DFT results

hexagonal WC (P-6m2, #187), ε_biax = +3% in the (11-20) plane by r2SCAN+SOC => volume per atom 11 A^3/atom; vs measured: unstrained WC (P-6m2): volume = 10.32 Å³/atom (diffraction)
L10 RhMn by DFT-PBEsol => volume per atom 13 A^3/atom; vs measured: volume = 13.75 Å³/atom (diffraction)
Al5P2Sb3 (I-4m2, #119) by PET-MAD-S 1.6 (machine-learned potential) => volume per atom 26 A^3/atom
ScTiNi4 (F-43m) by r2SCAN+rVV10 => volume per atom 13 A^3/atom
MnFr2Cl6 (Fm-3m, #225) by DFT-HSE06 => volume per atom 33 A^3/atom
CoNi2Cs2S4 (Fmmm, #69) by MACE-MPA-0 (machine-learned potential) (remark: doubtful: it relaxed to a cell whose proportions differ from the given one's by over 8%) => volume per atom 27 A^3/atom
TaYGe (P4/nmm, #129) by r2SCAN+SOC => volume per atom 21 A^3/atom
Sr2STe (R-3m, #166) by MACE-MPA-0 (machine-learned potential) => volume per atom 33 A^3/atom
YLaSe2 (P4/mmm, #123) by DFT (LDA) => volume per atom 25 A^3/atom
InGaP2 (P-4m2), 2 + 2 superlattice by GFN1-xTB (tight binding) => volume per atom 24 A^3/atom
In4GaAs3Sb2 (R3m, #160) by DFT-HSE06 => volume per atom 30 A^3/atom
CsZn2BO3Cl2 (R32), -0.5% biaxial strain in the (0001) plane by DFT-PBEsol => volume per atom 23 A^3/atom
SnSi5 (P3m1), -1.5% biaxial strain in the (0001) plane by SCAN => volume per atom 22 A^3/atom
Hf2ZrS2Se4 (P-3m1, #164) by r2SCAN+rVV10 => volume per atom 24 A^3/atom
PbTi2 (Cmcm, #63) by DFT-HSE06 (remark: doubtful: it relaxed to a cell whose proportions differ from the given one's by over 8%) => volume per atom 19 A^3/atom
Al2Ga3N4P (R3m, #160), ε_biax = +0.5% in the (10-10) plane by DFT-PBEsol => volume per atom 13 A^3/atom
ZnSnO3 (C2/m) by DFT-PBEsol => volume per atom 12 A^3/atom
Au2RhSc (P4/mmm, #123) by MS2 => volume per atom 16 A^3/atom
Ag2PtPd3S6 (P-3m1, #164), P = 8 GPa by DFT-PBEsol => volume per atom 16 A^3/atom
NiIr2 (Immm, #71) by r2SCAN+SOC => volume per atom 13 A^3/atom
YEu4Ba (P4/mmm, #123) by DFT-HSE06 (remark: doubtful: it relaxed to a cell whose proportions differ from the given one's by over 8%) => volume per atom 50 A^3/atom
ZrGaAl2 (I4/mmm), at 5 GPa by DFT (LDA) => volume per atom 16 A^3/atom
GaAuZr (F-43m, #216), uniaxially strained by +1.5% along [001] by DFT-r2SCAN => volume per atom 21 A^3/atom
InScN2 (P-4m2, #115) by DFT-r2SCAN => volume per atom 15 A^3/atom
Pt2Se2ClF3 (P1) by vdW-DF3-opt1 => volume per atom 18 A^3/atom
Ga9NAs8 (P31m, #157), ε_biax = +1.6% in the (10-10) plane by GFN1-xTB (tight binding) => volume per atom 23 A^3/atom
Al2PSb (I-42d, #122) by DFT (LDA) => volume per atom 24 A^3/atom
AlGaN2 (R-3m, #166), P = 1.5 GPa by DFT-PBEsol => volume per atom 9 A^3/atom
SnCu2S3 (Cc, #9), P = 3 GPa by DFT-PBEsol => volume per atom 19 A^3/atom; vs measured: SnCu2S3 (Cc) at ambient pressure: volume = 20.06 Å³/atom (293 K, diffraction)
Cs2CdCl2Br2 (I4/mmm) by DFT-PBEsol => volume per atom 35 A^3/atom
Sn3Ge5 (P-43m, #215) by vdW-DF-cx => volume per atom 28 A^3/atom
chalcopyrite MgSiAs2 (I-42d, #122), P = 0.5 GPa by DFT-r2SCAN => volume per atom 23 A^3/atom